compound  space group  functional  calculated band-gap energy [eV]  experiment
Cd4BeSe5  I-4, No. 82  DD-r2SCANH  2.3  -
Sc3InB4  Pmmm  DFT-r2SCAN  0.0  -
4H-carborundum  -  evGW0@r2SCAN  3.3  band gap 3.26 eV (4H polytype)
Ag2CoSn  P63/mmc  DFT-PBEsol  0.0  -